Simulation summary

Calculations on PbSnTe2 in Pmma, no. 51 ((001) in-plane biaxial strain of -0.5%) with LAK (remark: doubtful) yield a density of states within about 0.2 eV of the Fermi level of 0.066 states/eV per atom.

Calculations on Ag3CuIn8 in C222, no. 21 (under uniaxial strain of -2.4% in the [100] direction, other dimensions fixed) with PBE+D3(BJ) yield a density of states within about 0.4 eV of the Fermi level of 0.360 states/eV per atom.

Calculations on Ta2O5 in Cm, no. 8 (under uniaxial strain of +0.8% in the [001] direction) with PBE yield a lattice constant a of 12.76 Å, a lattice constant b of 7.063 Å, a lattice constant c of 7.267 Å, a density of 7.930 g/cm³, a mean distance to the nearest neighbour of 1.952 Å and a shortest distance from Ta to its first shell of neighbours of 1.872 Å. In the lab, unstrained Ta2O5 (β, orthorhombic) shows a density of 8.18 g/cm³.

With HSE06@PBE, we obtain for a sheet of PbTe an electron affinity of 3.08 eV.

Calculations on SrCd2Sb2 in P-3m1, no. 164 ((10-10) in-plane biaxial strain of +1.5%) with PET-OMat-S (machine-learned potential) yield an energy relative to the unstrained cell of 2.838 meV/atom and a mean in-plane stress, positive in tension of 0.952 GPa.

Calculations on AlB2N3 in Imm2 (+2.25% shear strain between [010] and [001]) with mBJ yield a mean electron effective mass of 0.43 m_e.

With RPBE, we obtain for NaLiZnO2 in I4mm, no. 107 (at p = 7.5 GPa) a volume of 12.1 Å³/atom.

With SevenNet-l3i5 (machine-learned potential), we obtain for CoNiO2 in P2/m, no. 10 ((001) in-plane biaxial strain of -1.2%) (remark: doubtful: it relaxed to a cell whose proportions differ from the given one's by over 8%) a volume of 9.5 Å³/atom.

With r2SCAN, we obtain for antifluorite Mg2Sn in Fm-3m a volume of 25.8 Å³/atom. In the lab, it shows a volume of 25.73 Å³/atom (diffraction).

Calculations on Hf4Fe5Ni3 in P6_3/mmc, no. 194 with PBE yield a largest spin moment on one atom of 1.730 μB.

Calculations on Ag9InSnBi in P3m1 (+1% biaxial strain in the (0001) plane) with PET-MAD-S 1.6 (machine-learned potential) yield an energy relative to the unstrained cell of 1.030 meV/atom and a mean in-plane stress, positive in tension of 0.826 GPa.

Calculations on ordered InAs0.5Sb0.5 in P3m1, no. 156 with PBE+D4 (remark: without LO-TO splitting) yield a highest zone-center phonon frequency of 204 cm-1.

With PBE, we obtain for HfO2 in Pca21 a volume of 11.1 Å³/atom. In the lab, HfO2 (P21/c) shows a volume of 11.53 Å³/atom (diffraction).

Calculations on LaY3Mn4O12 in P-42m, no. 111 with PBE+U yield a theoretical gap between filled and empty bands at the mesh's k-points, which can be wider than the band gap (0 if under 0.1 eV) of 0.00 eV.

Calculations on ST12 C with PET-OMat-S (machine-learned potential) yield a volume of 5.7 Å³/atom. In the lab, C (Fd-3m) shows a volume of 5.67 Å³/atom (303 K, diffraction).

With PBE, we obtain for PbSnS2 in R3m, no. 160 (at the lattice parameters of PbHgS2) a density of states within about 0.2 eV of the Fermi level of 0.195 states/eV per atom and a mean Fermi velocity of 2.996 10⁵ m/s.

Calculations on CrCo4Si2 in Pnma with PBE yield a formation energy of -0.32 eV/atom.

With PBE, we obtain for SiC in P3m1, no. 156 a theoretical band gap of 0.62 eV. As measured, SiC (phase not stated) has a band gap of 2.86 eV (single crystal, 300 K, optical absorption).

With Stillinger-Weber (force field), we obtain for a sheet of MoSe2 (-0.5% in-plane biaxial strain) an energy relative to the unstrained cell of 0.667 meV/atom and a mean in-plane stress, positive in tension of -0.687 N/m.

With HSE06@PBE, we obtain for a sheet of ordered PtSe0.25S1.75 (+0.5% in-plane biaxial strain) a theoretical smallest direct gap of 2.647 eV.

With PBE, we obtain for cotunnite (PbCl2) in Pnma, no. 62 ((010) in-plane biaxial strain of +0.75%) a theoretical smallest direct gap of 3.871 eV. As measured, unstrained PbCl2 (orthorhombic, Pnma) has a band gap of 4.88 eV (298 K).

Calculations on ordered Si0.25Ge0.75 in P-6m2, no. 187 (under uniaxial strain of -1% in the [1-100] direction) with Tersoff (force field) yield a lowest optical phonon at the zone centre (negative if imaginary) of 76.39 cm⁻¹.

With r2SCAN, we obtain for rock-salt VC a volume of 8.9 Å³/atom. As measured, it has a volume of 9.14 Å³/atom (diffraction).

With r2SCAN+D4, we obtain for RbAsF6 in R-3 a mean electron effective mass of 0.87 m_e.